Mg<sub>2</sub>AgInSe<sub>4</sub> [I-42m, #121], at 2 GPa by AM05 -> calculated min. direct gap 1.289 eV
SrAg<sub>2</sub>Se<sub>2</sub> [P-3m1, #164] by rSCAN -> calculated min. direct gap 0.936 eV
Ga<sub>5</sub>Al<sub>2</sub>SbAs<sub>6</sub> [R3m, #160], +1% uniaxial strain along [11-20] by HSE06 -> calculated min. direct gap 0.493 eV, strain energy 0.908 meV per atom, σ (uniaxial, tension positive) 1.202 GPa
half-Heusler ScAuSn, -1% uniaxial strain along [001] by HSEsol -> calculated min. direct gap 1.666 eV
NaRbK2OI2 [I4mm] by PBEsol0 -> calculated min. direct gap 3.135 eV
La<sub>2</sub>SSeH<sub>2</sub> [P-3m1, #164], on the lattice of Y2SSeH2 by r²SCAN -> calculated min. direct gap 2.675 eV
Mg3HgTe4 [P-43m], at 6 GPa by RS-DDH+SOC -> calculated min. direct gap 2.116 eV
Sr<sub>4</sub>Te<sub>2</sub>BrCl<sub>3</sub> [Cm, #8] by DD-r²SCANH -> calculated min. direct gap 4.870 eV
Cu<sub>2</sub>AlBSe<sub>4</sub> [I-4, #82] by LDA -> calculated min. direct gap 1.243 eV
rhombohedral perovskite lanthanum aluminate, +1% uniaxial strain along [11-20] by PBEsol -> calculated min. direct gap 3.720 eV; vs lab value: unstrained LaAlO3 (R-3c): band gap 5.6 eV (single crystal, optical measurement)
In<sub>4</sub>AlN<sub>5</sub> [Imm2, #44] by PBEsol (remark: doubtful: the gap is so narrow that the bands may be crossed or inverted) -> calculated min. direct gap 0.063 eV
Ba<sub>2</sub>HgO<sub>2</sub>Cl<sub>2</sub> [C2/m, #12] by evGW@r²SCAN -> calculated min. direct gap 6.817 eV
CaTiN2 [Pmmn] by RS-DDH -> calculated min. direct gap 1.448 eV
Ge11Si5 [P3m1] by HISS -> calculated min. direct gap 1.229 eV
Cd<sub>3</sub>ZnTe<sub>3</sub>S [Pmm2, #25], +2% uniaxial strain along [001], other dimensions held by HSE06 -> calculated min. direct gap 1.204 eV, strain energy 2.197 meV per atom, σ (uniaxial, tension positive) 1.131 GPa
AgHg<sub>2</sub>GaTe<sub>4</sub> [I-42m, #121] by GW (G₀W₀@r²SCAN) -> calculated min. direct gap 0.480 eV
zinc silicon nitride [R-3m, #166] by DSH -> calculated min. direct gap 4.695 eV
WTe2 [R3m] by HSE06 -> calculated min. direct gap 1.466 eV
Hg8S6TeSe [Pm] by HSE06 -> calculated min. direct gap 0.253 eV
AlB<sub>3</sub>N<sub>4</sub> [P-43m, #215], +1.5% uniaxial strain along [111] by r²SCAN -> calculated min. direct gap 4.102 eV
CuBiW2O8 [P1], -1% biaxial strain in the (001) plane by PBEsol -> calculated min. direct gap 1.274 eV; vs lab value: unstrained CuBiW2O8 (P1): smallest direct gap 1.95 eV (powder, optical absorption)
Ga<sub>2</sub>Al<sub>3</sub>PSb<sub>4</sub> [R3m, #160] by B3LYP -> calculated min. direct gap 0.872 eV
CsMg2Cd2P3 [P4mm] by M05-2X -> calculated min. direct gap 4.009 eV
cadmium germanium phosphide chalcopyrite, -2% biaxial strain in the (110) plane by HISS -> calculated min. direct gap 2.031 eV, strain energy 9.075 meV per atom, mean in-plane stress σ<sub>∥</sub> (positive = tensile) -3.325 GPa; vs lab value: unstrained CdGeP2 (I-42d): band gap 1.72 eV
Mg<sub>2</sub>HgZn<sub>2</sub>Te<sub>5</sub> [R3m, #160] by DD-r²SCANH -> calculated min. direct gap 1.746 eV
Ba2SrCaS4 [P2/m], +1.5% uniaxial strain along [100] by TPSS -> calculated min. direct gap 2.301 eV
CdHgS<sub>2</sub> [P-4m2, #115], at 8 GPa by r²SCANh -> calculated min. direct gap 1.302 eV
Ba<sub>2</sub>LaBiO<sub>6</sub> [Fm-3m, #225] by revM06 -> calculated min. direct gap 6.235 eV; vs lab value: Ba2LaBiO6 (monoclinic double perovskite, C2/m): optical gap 1.77 eV (powder, diffuse reflectance)
fluorite CdF2 [Fm-3m], -2.25% uniaxial strain along [111] by HSE06 -> calculated min. direct gap 5.666 eV; vs lab value: unstrained CdF2 (Fm-3m): smallest direct gap 8.7 eV
yttrium nitride [P6<sub>3</sub>/mmc, #194] by M06-2X -> calculated min. direct gap 4.643 eV; vs lab value: YN (Fm-3m): smallest direct gap 1.45 eV (powder, optical absorption edge)
AgCuMgSnTe<sub>4</sub> [I-4, #82], -1% uniaxial strain along [001] by GW (G₀W₀@HSE06) -> calculated min. direct gap 0.902 eV
Al<sub>6</sub>N<sub>5</sub>P [P31m, #157] by r²SCAN+rVV10 -> calculated min. direct gap 3.844 eV